| formula | space group | case | functional | result | observed |
|---|---|---|---|---|---|
| FrVTe2 | C2/c | - | r2SCAN+rVV10 | E_VBM − E_VBM(opposite spin) 1.06 eV; onset of opposite-spin states above the bottom of the conduction band 0.66 eV | - |
| AuNiSr4 | C2/c, no. 15 | - | r²SCAN | mean Bader effective charge QB of Sr 1.04 e; mean Bader effective charge QB of Ni -2.37 e; mean Bader effective charge QB of Au -1.81 e | - |
| Zn8AgMg3 | R3m, no. 160 | - | r²SCAN | ε″ (interband, 3 eV) 12; ε″ (interband, 5 eV) 2.3 | - |
| PdBa2PH | P21/m, no. 11 | - | r2SCAN+rVV10 | Vzz at the P nucleus -3.75 ×10²¹ V/m²; quadrupole asymmetry parameter for phosphorus 0.18; Vzz at the H nucleus 0.68 ×10²¹ V/m²; quadrupole asymmetry parameter for hydrogen 0.10; abs(CQ) for H 0.047 MHz; highest-frequency H NQR line 0.036 MHz | - |
| Mg3RhCu | Cmcm | - | r²SCAN | plasma energy 5.75 eV; √⟨v_F²⟩ 7.58 ×10⁵ m/s; ρλ 11.8 ×10⁻¹⁶ Ω m²; minimum plasma frequency 4.72 eV; largest principal plasma frequency 6.24 eV; ρλ product along the best axis 9.70 ×10⁻¹⁶ Ω m² | - |
| SrTeSe2 | Pmn21, no. 31 | - | r2SCAN+rVV10 | nearest-neighbour bond length d(Te–Se) 2.65 Å; nearest-neighbour bond length d(Sr–Se) 3.11 Å | - |
| SnV3 | Cmcm, no. 63 | - | r²SCAN | mean atomic volume 15 Å³ per atom | SnV3 (Pm-3n): volume 15.35 Å³/atom (diffraction) |
| LaPd2Cu3 | Cmmm | - | r²SCAN | elastic constant C11 207 GPa; elastic constant C12 86.3 GPa; elastic constant C13 82.3 GPa; elastic constant C22 201 GPa; elastic constant C23 87.9 GPa; elastic constant C33 223 GPa | - |
| Al4NiMg | Pmma, no. 51 | - | r²SCAN | unscreened Drude ħω_p 5.08 eV; minimum Drude plasma frequency over polarization directions 4.40 eV; lowest plasmon energy 15.78 eV; −ε′/ε″ (633 nm) 0.16; fraction of incident sunlight absorbed by an opaque specimen 33 %; T_vis of a 10 nm film 10 % | - |
| CsRb2PuBr6 | P21/c | - | r2SCAN+U | plutonium site moment 4.81 μ_B | - |
| Ga2ZnIrBa | P4/mmm, no. 123 | 193Ir Mössbauer spectrum | r²SCAN | isomer shift at Ir nuclei with respect to a metallic Ir absorber 0.30 mm/s | - |
| PtScSr | P4/nmm, no. 129 | - | r²SCAN | optical absorption per unit volume of a small spherical particle in water between 400 and 700 nm 29 μm²/μm³; optical absorption per unit volume of a small spherical particle in water between 700 and 1350 nm 6.4 μm²/μm³ | - |